Calculated properties

r2SCAN+D3(BJ) run on MgCd2S2Se (Cm) finished: theoretical largest energy gap near the Fermi level = 1.972 eV, theoretical HOMO-LUMO energy gap ΔEHL = 1.972 eV
HSE06 hybrid DFT run on SnGe5Te6 (Cm), aluminum substituting for germanium (site 4 of 5), 1 in 15 finished: theoretical largest energy gap near the Fermi level = 0.238 eV, theoretical HOMO-LUMO energy gap ΔEHL = 0.000 eV
HSE06 hybrid DFT run on Ca2CoTeO6 (P21/c) finished: theoretical largest energy gap near the Fermi level = 3.587 eV, theoretical HOMO-LUMO energy gap ΔEHL = 3.587 eV, maximum spin magnetic moment on a single atom = 2.707 μB [experimental value: ordered moment 2.37 μB (for Co, 2.2 K, neutron powder diffraction)]
MS1 run on In2Si2O7 (Fd-3m), Cd substituting for In, 1 in 8 finished: theoretical largest energy gap near the Fermi level = 2.520 eV, theoretical HOMO-LUMO energy gap ΔEHL = 0.000 eV
HSE06 hybrid DFT run on enargite-type Cu3PSe4 (remark: doubtful: the result may owe much to the strain of another method's geometry) finished: theoretical largest energy gap near the Fermi level = 1.084 eV, theoretical HOMO-LUMO energy gap ΔEHL = 1.084 eV [experimental value: band gap 1.4 eV (powder, 295 K, diffuse reflectance)]
HSE06 hybrid DFT run on Ga5AlP5Sb (Pmm2), nitrogen substituting for phosphorus (site 2 of 5), 1 in 20 finished: theoretical largest energy gap near the Fermi level = 1.040 eV, theoretical HOMO-LUMO energy gap ΔEHL = 1.040 eV
DFT-LDA run on Cd2ZnSSe2 (P3m1) finished: theoretical largest energy gap near the Fermi level = 0.347 eV, theoretical HOMO-LUMO energy gap ΔEHL = 0.347 eV
TPSS run on ordered In0.375Ga0.5Al0.125P (Pm), neutral gallium-on-indium antisite (site 1 of 3), 32-atom cell finished: theoretical largest energy gap near the Fermi level = 1.178 eV, theoretical HOMO-LUMO energy gap ΔEHL = 1.178 eV
r2SCAN meta-GGA run on LiCd2AlSe4 (I-4), Zn substituting for Al, 1 in 5 finished: theoretical largest energy gap near the Fermi level = 2.122 eV, theoretical HOMO-LUMO energy gap ΔEHL = 0.000 eV
SCAN0 run on γ-MnP4, arsenic substituting for phosphorus (site 8 of 8), 1 in 32 finished: theoretical largest energy gap near the Fermi level = 2.715 eV, theoretical HOMO-LUMO energy gap ΔEHL = 2.715 eV [experimental value: undoped MnP4 (monoclinic 8-layer (8L), C2/c): band gap 0.28 eV (single crystal, thermal gap, twice the resistivity activation energy, resistivity vs temperature)]
HSE06 hybrid DFT run on Na5InO4 (Pmmn), sulfur substituting for oxygen (site 1 of 2), 1 in 16 finished: theoretical largest energy gap near the Fermi level = 3.110 eV, theoretical HOMO-LUMO energy gap ΔEHL = 3.110 eV
AM05 run on wurtzite ZnS finished: theoretical largest energy gap near the Fermi level = 2.201 eV, theoretical HOMO-LUMO energy gap ΔEHL = 2.201 eV [experimental value: band gap 3.91 eV (2H, 2 K, gap at Gamma)]
r2SCAN meta-GGA run on Ba2LaRuO6 (P-1), zirconium substituting for lanthanum, 1 in 4 (remark: not the ground state) finished: theoretical largest energy gap near the Fermi level = 0.540 eV, theoretical HOMO-LUMO energy gap ΔEHL = 0.000 eV
HSE06 hybrid DFT run on La2WO6 (P21/c), neutral vacancy on the oxygen sublattice (site 1 of 3), 36-atom cell finished: theoretical largest energy gap near the Fermi level = 2.828 eV, theoretical HOMO-LUMO energy gap ΔEHL = 1.748 eV, net μ_spin per cell = 2 μB, maximum spin magnetic moment on a single atom = 0.519 μB
DFT (PBEsol) run on KTlPb2Br6 (R3) finished: theoretical largest energy gap near the Fermi level = 2.375 eV, theoretical HOMO-LUMO energy gap ΔEHL = 2.375 eV
DD-RSH-CAM run on Al11RhO18 (P-1), far pair finished: theoretical largest energy gap near the Fermi level = 7.632 eV, theoretical HOMO-LUMO energy gap ΔEHL = 7.632 eV
r2SCAN+rVV10 run on AgC4NH3I (P-1) finished: theoretical largest energy gap near the Fermi level = 1.791 eV, theoretical HOMO-LUMO energy gap ΔEHL = 1.791 eV [experimental value: optical gap 2.92 eV (powder, diffuse reflectance)]
DFT-LDA run on KNaS (Pnma), selenium substituting for sulfur, 1 in 8 finished: theoretical largest energy gap near the Fermi level = 2.258 eV, theoretical HOMO-LUMO energy gap ΔEHL = 2.258 eV
r2SCAN+rVV10 run on Mg2CdHgSe4 (I-42m), Ga substituting for Hg, 1 in 4 finished: theoretical largest energy gap near the Fermi level = 1.451 eV, theoretical HOMO-LUMO energy gap ΔEHL = 0.000 eV
HSE06 hybrid DFT run on ordered In0.25Al0.75As (Pmm2), mercury substituting for aluminum (site 2 of 2), 1 in 12 finished: theoretical largest energy gap near the Fermi level = 1.641 eV, theoretical HOMO-LUMO energy gap ΔEHL = 0.000 eV
HSE06 hybrid DFT run on LiLaC2O6 (C2/c), S substituting for O (site 3 of 3), 1 in 24 finished: theoretical largest energy gap near the Fermi level = 5.391 eV, theoretical HOMO-LUMO energy gap ΔEHL = 5.391 eV
HSE06 hybrid DFT run on Fr2RbGaF6 (Fm-3m) finished: theoretical largest energy gap near the Fermi level = 8.037 eV, theoretical HOMO-LUMO energy gap ΔEHL = 8.037 eV
revM11 run on RbHg2F5 (Immm), copper substituting for mercury, 1 in 10 finished: theoretical largest energy gap near the Fermi level = 8.848 eV, theoretical HOMO-LUMO energy gap ΔEHL = 8.848 eV, net μ_spin per cell = 1 μB, maximum spin magnetic moment on a single atom = 0.829 μB
DD-RSH-CAM run on Ge2TeS2 (Cc), neutral S-on-Te antisite, 30-atom cell finished: theoretical largest energy gap near the Fermi level = 2.686 eV, theoretical HOMO-LUMO energy gap ΔEHL = 2.686 eV